Simulation summary

Cu2ZnGeSe2S2 in Pmn21, no. 31 / HSE06 / theoretical E_gap: 1.46 eV [measured: Cu2ZnGeSe2S2 (alloy, I-4): band gap = 1.69 eV (film, external quantum efficiency edge)]
Al2SnS4 in Cccm, no. 66 / r²SCAN+rVV10 / theoretical E_gap: 2.19 eV
CuSn2Sb3 in Cc, no. 9 / HSE06 / theoretical E_gap: 0.00 eV
Zn32Ta15VO72 in P3 / HSE06 / theoretical E_gap: 3.94 eV
InGeSe in R-3m / HSE06 / theoretical E_gap: 0.97 eV
arsenic triselenide (As2Se3) in Pnma, no. 62 / HSE06+D3 / theoretical E_gap: 1.18 eV [measured: As2Se3 (amorphous): optical gap = 1.77 eV]
V3W4Mo4 in I4/mmm, no. 139 / r2SCAN / theoretical E_gap: 0.00 eV
Na2Pt2Ge in P-3m1 / optB86b-vdW / theoretical E_gap: 0.00 eV
Zr7Mo16SiO64 in C2/m, no. 12 / rev-vdW-DF2 / theoretical E_gap: 2.94 eV
Ba2UO2(PO4)2 in C2/m, no. 12 / HSE06 / theoretical E_gap: 4.25 eV
SrMg2Sb2 in P-3m1 / HSE06 with spin-orbit coupling / theoretical E_gap: 1.27 eV
Ba2Sr6Ag in Fm-3m / r²SCAN+rVV10 / theoretical E_gap: 0.00 eV
Zn2Ge2SbAs3 in C2, no. 5 / HSE06 / theoretical E_gap: 0.83 eV
Cs16PbHg7I8Br24 in Cm, no. 8 / HSEsol / theoretical E_gap: 3.10 eV
chalcopyrite copper gallium telluride / HSEsol / theoretical E_gap: 1.40 eV [measured: band gap = 1.2 eV]
CuAu-I GaAlAs2 / an optimally tuned hybrid with spin-orbit coupling / theoretical E_gap: 1.92 eV
Sb2TeS2 in R-3m / optB86b-vdW / theoretical E_gap: 0.74 eV
Bi8MoSb3S16Br4 in P-1, no. 2 / HSE06 / theoretical E_gap: 0.84 eV
Sc6SbSe4 in Cmcm, no. 63 / r²SCAN+rVV10 / theoretical E_gap: 0.00 eV
BiSn7O16 in Immm, no. 71 / r²SCANh / theoretical E_gap: 0.00 eV
Eu2InGe in Pbcm, no. 57 / r²SCAN+rVV10 / theoretical E_gap: 0.00 eV
CALYO (CaYAlO4) in Cmcm, no. 63 / DD-r²SCANH with spin-orbit coupling / theoretical E_gap: 6.17 eV
Sc2Ti2O7 in C2/m, no. 12 / evGW0 / theoretical E_gap: 6.46 eV
Ba24Bi15VO64 in R3m / HSE06 / theoretical E_gap: 3.02 eV